compound & space group & system & functional & remark & result & experiment \\
\hline
Bi1 La1 Sb1 Y1 & R3m & Zr-for-La substitution (ZrLa), 14.3% Zr substitution & GGA-PBEsol & - & mean density of states in a window of roughly ±0.4 eV centred on E$_{F}$ 0.221 states/eV per atom & - \\
In2 Mn1 O8 Te1 & Cmmm & (010) slab, 10.4 Å thin film & r2SCAN meta-GGA & - & ionisation energy 7.44 eV & - \\
ordered Hf$_{0.25}$Zr$_{0.5}$Ti$_{0.25}$O$_{2}$ & C222 & - & HSE06 hybrid DFT & - & formation energy -3.55 eV/atom & - \\
Bi1 Si1 Te3 & P$\bar{3}$1m & - & MACE-MPA-0+D3(BJ) (machine-learned potential) & - & bulk modulus B 32 GPa & - \\
Ag1 Cl6 Pd1 Tl2 & I4/m & Cd-for-Tl substitution (CdTl), substituted fraction x = 1/6 & r2SCAN meta-GGA & - & mean density of states in a window of roughly ±0.4 eV centred on E$_{F}$ 0.228 states/eV per atom & - \\
TiS5 & Cmcm & sheet, 1 layer & r2SCAN meta-GGA & doubtful: it includes the strain energy of another functional's geometry & formation energy -0.67 eV/atom & - \\
L12 AgCu3 & Pm-3m & - & r2SCAN meta-GGA & doubtful & ⟨v$_{F}$⟩ 9.016 10⁵ m/s & - \\
Al1 C3 Ta2 Ti2 & P3m1 & - & HSE06 hybrid DFT & - & mean density of states in a window of roughly ±0.4 eV centred on E$_{F}$ 0.225 states/eV per atom; polycrystalline shear modulus in the Voigt-Reuss-Hill approximation 170.8 GPa; E$_{Hill}$ 408.0 GPa; single-crystal elastic constant C11 468.1 GPa; single-crystal elastic constant C12 113.9 GPa; single-crystal elastic constant C13 113.8 GPa & - \\
UN2 & Fm-3m & (111) surface, 15.1 Å film & GGA-PBEsol & - & ionisation energy 5.40 eV & - \\
CoAuCu4Sn6 & P-3m1 & (10-10) surface, 10.6 Å film & HISS & doubtful & mean density of states in a window of roughly ±0.2 eV centred on E$_{F}$ 0.389 states/eV per atom & - \\
H1 K1 Te1 & P1 & - & HLE17 & - & calculated widest DOS gap near the Fermi level E$_{F}$ 0.547 eV; calculated energy gap between occupied and unoccupied states 0.547 eV & - \\
Al3 Ga4 Sb7 & R3 & Cd-for-Ga substitution (CdGa) (site 2 of 2), substituted fraction x = 1/8 & SevenNet-l3i5+D3(BJ) (machine-learned potential) & - & substitutional energy 0.15 eV & - \\
Ga1 Pt2 Y1 & P6$_{3}$/mmc & (11$\bar{2}$0) slab, 10.8 Å thin film & GGA-PBEsol & - & surface energy γ 1.49 J m⁻² & - \\
Mo4 Nb5 & I4/mmm & (110) slab, 20.4 Å thin film & GGA-PBEsol & - & mean density of states in a window of roughly ±0.2 eV centred on E$_{F}$ 0.775 states/eV per atom & - \\
Co3 Mo1 W2 & Pmm2 & (110) slab, 6.4 Å thin film & HSE06 hybrid DFT & doubtful: it includes the strain energy of another functional's geometry & surface energy γ 2.79 J m⁻² & - \\
A-type Y2O3 & P-3m1 & N substituting for O (6-fold site), 1 in 18 & BLYP & - & net spin magnetic moment per cell 1 μB & - \\
Ti4Pt4GeSi3 & R3m & - & r2SCANh & - & calculated widest DOS gap near the Fermi level E$_{F}$ 1.648 eV; calculated energy gap between occupied and unoccupied states 1.648 eV & - \\
Co5B2P & Fmmm & Ru substituting for Co (4-fold site), 1 in 20 & SevenNet-0 (machine-learned potential) & - & substitutional energy 0.84 eV & - \\
B1 C1 Na1 & P$\bar{6}$m2 & Ge-for-B substitution (GeB), substituted fraction x = 1/12 & DD-RSH-CAM & doubtful & net spin magnetic moment per cell 0.000 μB; largest local magnetic moment (spin contribution) 0.000 μB & - \\
Rh1 Ti2 & Cmcm & - & HSE06 hybrid DFT & - & mean density of states in a window of roughly ±0.2 eV centred on E$_{F}$ 0.552 states/eV per atom & - \\
Cd5 Hg1 S4 Se2 & P3m1 & neutral Cd vacancy (VCd) (site 4 of 5), 36-atom host supercell, chemical potentials taken from the elemental phases & r2SCAN meta-GGA & - & defect formation enthalpy ΔH$_{f}$ 4.46 eV & - \\
Ge1 S7 Sb4 & P2$_{1}$/m & P-for-S substitution (PS) (site 6 of 7), substituted fraction x = 1/28 & HSE06 hybrid DFT & doubtful: a hybrid seldom loses a moment, so this one has probably kept a false state from its start & calculated widest DOS gap near the Fermi level E$_{F}$ 1.141 eV; calculated energy gap between occupied and unoccupied states 0.000 eV; net spin magnetic moment per cell 0.000 μB; largest local magnetic moment (spin contribution) 0.000 μB & - \\
Au3 Cu1 In2 Sn3 & P3m1 & (11$\bar{2}$0) slab, 9.2 Å thin film & GGA-PBEsol & doubtful & mean density of states in a window of roughly ±0.2 eV centred on E$_{F}$ 0.326 states/eV per atom & - \\
Ag8 Mg1 Sn2 & C2/m & (100) slab, 14.6 Å thin film & GGA-PBEsol & - & surface energy γ 0.80 J m⁻² & - \\
Cr1 O4 Pd1 & I4$_{1}$md & (110) slab, 8.9 Å thin film & DFT-LDA & - & mean density of states in a window of roughly ±0.2 eV centred on E$_{F}$ 0.399 states/eV per atom; spin polarization ratio near the Fermi energy 14.77 %; largest local magnetic moment (spin contribution) 1.659 μB & - \\
rutile germania & P4$_{2}$/mnm & (100) slab, 4.4 Å thin film & HSE06@PBE & - & calculated min. direct gap 4.502 eV & bulk GeO2 (rutile, P42/mnm): band gap = 4.68 eV \\
Mg1 P1 Sn1 & R$\bar{3}$m & (0001) slab, 9.1 Å thin film & MGGAC & - & conduction band minimum below the vacuum level 2.66 eV & - \\
Np1 Sb2 Y1 & P4/mmm & - & GGA-PBEsol & - & mean atomic volume 28.5 A^3/atom & - \\
cubic BaSnO3 & Pm-3m & Se substituting for Sn, 1 in 8 & DD-r2SCANH & - & calculated widest DOS gap near the Fermi level E$_{F}$ 3.878 eV; calculated energy gap between occupied and unoccupied states 3.878 eV & undoped BaSnO3 (Pm-3m): band gap = 3.15 eV (powder, diffuse reflectance) \\
Au2BrI & P42cm & sheet, 1 layer & TASK & doubtful & conduction band minimum below the vacuum level 2.52 eV & - \\
In2 Pt9 Zn1 & P4/mmm & - & r2SCAN meta-GGA & - & lattice parameter a 3.983 Å; lattice constant c 11.88 Å & - \\
Al6 As1 N2 P3 & Cm & - & GGA-PBEsol & - & calculated E$_{gap}$ 0.28 eV & - \\